First-principles data

Experiment gives CsCaF3 (Pm-3m) a shear modulus of 30.6 GPa (Voigt average of measured elastic constants), a C11 of 102 GPa, a C12 of 25.3 GPa and a C44 of 25.5 GPa. According to r²SCAN, cubic perovskite CsCaF<sub>3</sub> [Pm-3m] has a G<sub>Hill</sub> of 30.87 GPa, a Hill-averaged Young's modulus of 78.20 GPa, a C11 of 113.6 GPa, a C12 of 26.94 GPa and a C44 of 24.55 GPa.
According to RPBE, Rh2AgCu3 [Pm] has a density of states within about 0.2 eV of the Fermi energy of 0.865 states/eV per atom.
At the GGA-PBEsol level, C2 Si1 Ta1 [R3m] shows an E<sub>f</sub> of 0.1 eV/atom.
According to LAK, CrB-type YSi [Cmcm] has a density of states within about 0.2 eV of the Fermi energy of 0.446 states/eV per atom and an average v<sub>F</sub> of 5.011 10⁵ m/s.